With PBE0, we obtain for a nitrogen substitutional on oxygen (4-fold site) in tetragonal MoNiSr₂O₆ (dopant: N, 8.33%) (remark: doubtful: the run may have ended in a false, metastable or unconverged electronic or spin state) a calculated largest energy gap near the Fermi level of 0.531 eV, a calculated electronic gap between occupied and empty levels of 0.000 eV and a largest atomic spin magnetic moment of 1.625 μ_B. As measured, MoNiSr2O6 (I4/m) has a band gap of 2.1 eV (nanostructure, optical absorption).
Calculations on a cadmium substitutional on aluminum in zinc-blende AlAs (site fraction 1/27) with hybrid DFT (HSE06) yield a calculated largest energy gap near the Fermi level of 1.987 eV, a calculated electronic gap between occupied and empty levels of 0.000 eV and a largest atomic spin magnetic moment of 0.072 μ_B. When undoped AlAs (zinc blende, F-43m) is measured, the band gap is 2.2 eV (300 K).